Crystal	Space group	Case	Method	Remark	Result	lab value
tetragonal NbZrPb2O6	I4mm	-	PBEsol	-	enthalpy of formation -2.31 eV/atom	-
CdZnO2	P3m1	-	PBE	without LO-TO splitting	highest-frequency Γ mode without LO–TO splitting 522 cm^-1	-
monoclinic Cr3Se4	C2/m	ferromagnetic	revTPSS	-	enthalpy of formation -0.54 eV/atom	-
elpasolite InAgCs2Cl6	-	uniaxial strain ∥ [111]: +1%	HSE06@PBE	-	calculated minimum vertical band gap 2.260 eV	-
rhombohedral Pb2SeTe	R-3m	-	PET-OMat-S (machine-learned potential)	-	c44 32.03 GPa; Poisson's ratio (Voigt–Reuss–Hill average) 0.314; longitudinal sound speed in the polycrystalline material 2.975 km/s; S-wave velocity of the polycrystalline material 1.550 km/s; θD from the mean sound velocity 161.6 K	-
ferroelectric LiNbO3	R3c	-1.5% biaxial strain in the (10-10) plane	PBEsol	-	wavenumber of the lowest-lying optical phonon at the Brillouin zone centre (negative if imaginary) 149.3 cm^-1; ⟨ε∞⟩ 5.544; n_avg (long-wavelength limit, mean over directions) 2.354	unstrained LiNbO3 (R3c): electronic permittivity 4.5 (single crystal, at 1060 nm, square of refractive index at 1.06 um), refractive index 2.286 (single crystal, n0)
rhombohedral GaTlP2	R3m	-	PBEsol	-	wavenumber of the lowest-lying optical phonon at the Brillouin zone centre (negative if imaginary) 50.18 cm^-1	-
monoclinic NiPt3Ge2Si2	Pm	-	SevenNet-0 (machine-learned potential)	-	bulk modulus 144 GPa	-
orthorhombic Sn2NiPd	Pmn2_1	-	PBE	-	atomic volume 18.8 A^3/atom	-
HfVO4	P21	-	r2SCAN	doubtful: it includes the strain energy of another functional's geometry	enthalpy of formation -3.20 eV/atom	-
h-BN	-	ε = +2.4% along [11-20], all other strain components zero	non-SCC DFTB+LJ (tight binding)	-	calculated minimum vertical band gap 3.366 eV	BN (hexagonal layered, P63/mmc): smallest direct gap 6.36 eV (film, 300 K, photocurrent excitation spectroscopy)
monoclinic ZrHfO4	Pc	-2.4% (001) biaxial strain, out-of-plane dimension fixed	CHGNet 0.3.0 (machine-learned potential)	-	strain energy 19.55 meV atom⁻¹; ⟨σ∥⟩ (tension positive) -11.67 GPa	-